Calculated properties

orthorhombic tin dioxide(110) (space group #60), terminated by O over Sn, O and O, from the bulk band edges
functional: HSE06 hybrid DFT
ionization potential: 8.69 eV
measured: SnO2 (rutile, P42/mnm): ionisation energy 8.5 eV

double perovskite strontium yttrium tantalate(001), terminated by O over 2 Sr, from the bulk band edges
functional: r2SCAN meta-GGA
ionization potential: 4.52 eV